Computed values

Crystal  Space group  Case  experiment  Method  Result
HfGeO4  P-4m2  at 20 GPa  -  AM05  calculated band gap 1.46 eV
cupric sulfate  F-43m, #216  -  CuSO4 (Pnma): volume 11.27 Å³/atom (100 K, diffraction)  WC  volume 20.4 Å³/atom